crystal; space group; system; functional; result; experimental value
CoAg; P-3m1; (10-10) surface, 9.3 Å film; MACE-MPA-0 (machine-learned potential); E_surf 0.8 J/m²; -
Au6Cu5 (001); #71; film 17.8 angstroms in thickness; r²SCAN+SOC; density of electronic states g(E) within roughly 0.2 eV on either side of the Fermi level 0.296 states/eV per atom; -
Ta5VPt2; #115; -; r²SCAN; "density of electronic states g(E) within roughly 0.4 eV on either side of the Fermi level 0.840 states/eV per atom; spin polarisation near the Fermi level 11.74 %; largest on-site spin moment 1.220 Bohr magnetons"; -
Ti3AuN2; #194; neutral titanium-on-gold antisite (TiAu), pure-element reservoirs, 48-atom supercell; PET-OMat-S (machine-learned potential); E_form 0.4 eV; -
Cd2YAg; #44; -; GGA-PBEsol; atomic volume 21 A^3/atom; -
MgZrZn2 (110); #123; film 4.4 angstroms in thickness; LDA; density of electronic states g(E) within roughly 0.2 eV on either side of the Fermi level 0.911 states/eV per atom; -
Pd2Cu2Sn (100); #12; film 12.6 angstroms in thickness; r²SCAN; E_surf 1.2 J/m²; -
Li2ZnGeO4; Pmn21; neutral Ge-on-Zn antisite, 32-atom cell, from the pure elements; PET-OMat-S (machine-learned potential); E_form 1.9 eV; -
RuAgF6; #163; oxygen on the fluorine site (OF), x_O = 8.33%; GGA-PBEsol; "net μ_spin per cell 3 Bohr magnetons; largest on-site spin moment 1.652 Bohr magnetons"; -
SrCu2SiS4 (100); #121; film 12.3 angstroms in thickness; HSE03; calculated smallest direct gap 2.398 eV; bulk SrCu2SiS4 (P31): smallest direct gap 3.4 eV (powder, diffuse reflectance)
TaRuPtPd; Pmmm; neutral Ru-on-Ta antisite, 32-atom cell, from the pure elements; PET-OMAD-S (machine-learned potential); E_form 3.3 eV; -
YScPd2 (110); #225; film 7.1 angstroms in thickness; r²SCAN; work function Φ 3.5 eV; -